## InS, sheet
AM05 results
EA: 4.41 eV

## lead metastannate [P4mm]
GLLB-SC results
CBM effective mass: 0.31 m₀

## In3Ga2P2As3 [R3m], at 1 GPa
PBE0 results
calculated direct gap Eg,dir: 1.366 eV

## iron palladium [R-3m], at 1.5 GPa
AM05 results
D(E) averaged from about 0.2 eV below to about 0.2 eV above EF: 0.855 states/eV per atom
average Fermi velocity: 3.858 10⁵ m/s
spin polarization near EF: -67.19 %
highest spin magnetic moment among all atomic sites: 2.836 μB
H − H(CsCl-type): -74.35 meV/atom
observed: FePd (P4/mmm) at ambient pressure: ordered moment 2.9 μB (for Fe, neutron diffraction)

## AlGaB₂P₄ [P-42m]
DFT (PBEsol) results
lowest optical-branch frequency at the BZ center (negative for an imaginary mode): 146.2 1/cm

## GaAlO3 [Cm], +1.6% biaxial strain in the (001) plane, other dimensions held
vdW-DF-C09 results
calculated direct gap Eg,dir: 2.676 eV
observed: GaAlO3 (alloy, R-3c): band gap 6.45 eV (film, XPS energy-loss onset)

## Pd5TlAs [P4/mmm]
PET-OMat-S (machine-learned potential) results
volume per atom: 17.0 Å³ per atom

## 4H-germanium [P6₃/mmc], ε_biax = -1.5% in the (0001) plane
rSCAN results
strain energy: 6.254 meV/atom
avg. in-plane stress (+ = tension): -2.967 GPa

## HfZr₃O₈ [Pmm2]
DFT (PBEsol) results
CBM effective mass: 0.80 m₀

## Li₂Be₂SiS [P4mm]
DFT (PBE) results
remark: doubtful
lowest optical-branch frequency at the BZ center (negative for an imaginary mode): -42.83 1/cm
direction-averaged optical dielectric constant: 9.760

## stannite-type Ag₂ZnGeS₄
PW91 results
calculated energy band gap: 0.59 eV
observed: band gap 2.5 eV (tetragonal)

## Hf₃ZrO₈ [Amm2], ε = +2% along [001], all other strain components zero
HSE06@PBE results
calculated energy band gap: 6.46 eV